Simulation summary

[MACE-MPA-0 (machine-learned potential)] Fe5CoTe6 [P-3m1]: formation energy = 0.0 eV per atom
[GGA-PBEsol] orthorhombic BaCoSO [Cmcm, orthorhombic], +1.5% [010] uniaxial strain: lattice constant a = 3.866 Å, lattice constant b = 12.69 Å, lattice constant c = 6.004 Å, density = 5.511 g/cm³, mean distance to the nearest neighbour = 2.228 Å, shortest distance from S to its first shell of neighbours = 2.263 Å [expt.: BaCoSO (Cmcm): a = 3.988, b = 12.755, c = 6.107 Å (X-ray powder diffraction, on the paper's own axes)]
[r²SCAN] tetragonal BaCu₂O₂ [I4₁/amd, tetragonal], -4.5% isotropic strain within the (100) plane: mean electron effective mass = 0.34 electron masses
[PET-OMat-S+D3(BJ) (machine-learned potential)] monoclinic ordered CuCl₀.₂₅I₀.₇₅ [Cm, monoclinic], P = 1 GPa: volume = 24 Å³ per atom
[r2SCAN+rVV10] ScVS2Se2 [P3m1]: net magnetic moment = 0.1 μB per atom
[GW (G0W0@PBE)] monoclinic AuInBr₄ [C2/m, monoclinic]: calculated band gap = 1.6 eV
[GGA-PBEsol] trigonal Sn₂CSi [P3m1, trigonal]: volume = 19 Å³ per atom
[GFN1-xTB (tight binding)] monoclinic ordered Sn₀.₅Si₂.₅Ge₂C [Cm, monoclinic]: volume = 19 Å³ per atom
[rVV10] BaAlSiH [P3m1]: elastic constant C33 = 66.98 GPa, elastic constant C44 = 39.34 GPa, Poisson's ratio (Hill average) = 0.196, longitudinal speed of sound in a polycrystal = 5.175 km/s, transverse speed of sound in a polycrystal = 3.183 km/s, elastic Debye temperature = 376.6 K
[GGA-PBE] orthorhombic MnFe₂Co₈Ni [Cmm2, orthorhombic], -2.4% isotropic strain within the (001) plane (remark: doubtful): energy relative to the unstrained cell = 9.633 meV/atom
[MS2] rhombohedral SnGe₂Sb₂S₆ [R3m, rhombohedral] (remark: doubtful: the average over energy may be far from the value at the Fermi level itself, and can even change the other way): density of states within about 0.4 eV of the Fermi level = 0.158 states/eV per atom
[PET-OMAD-S (machine-learned potential)] monoclinic LiScAs₂O₇ [C2, monoclinic], +2.4% [100] uniaxial strain: energy relative to the unstrained cell = 2.133 meV/atom, uniaxial stress, positive in tension = 2.262 GPa
[GGA-PBEsol] monoclinic Ni₂Cu₅ [C2/m, monoclinic], +3.6% isotropic strain within the (001) plane: lattice constant a = 8.575 Å, lattice constant b = 2.586 Å, lattice constant c = 7.111 Å, density = 9.173 g/cm³, mean distance to the nearest neighbour = 2.458 Å, shortest distance from Cu to its first shell of neighbours = 2.455 Å
[GGA-PBEsol] trigonal Cd₅ZnO₆ [P-3m1, trigonal], +3% isotropic strain within the (0001) plane: strain normal to the (0001) plane = -3.185 %
[rev-vdW-DF2] trigonal LiBiNF [P3m1, trigonal]: calculated band gap = 1.5 eV
[revPBE] trigonal HfSiC₂ [P3m1, trigonal]: hole mass (harmonic mean over directions) = 0.862 m_e